At the SevenNet-l3i5 (machine-learned potential) level, Cl2MoP2W [#187] (remark: doubtful: it includes the strain energy of another functional's geometry) shows an energy of formation of -0.26 eV per atom.
According to DFT (LDA), cubic AlP (biaxial ε∥ = -1%, (110) plane) has a volume of 19.8 Å³ per atom.
At the DFT-PBEsol level, CuGaSe2 [P63/mmc] (+3% biaxial strain in the (0001) plane) shows a volume of 23.6 Å³ per atom. Experimentally, unstrained CuGaSe2 (I-42d) has a volume of 21.76 Å³/atom (293 K, diffraction).
At the PET-OMAD-S (machine-learned potential) level, AsGa4Sb3 [#38] shows a lowest optical phonon at the zone centre (negative if imaginary) of 39.77 cm⁻¹.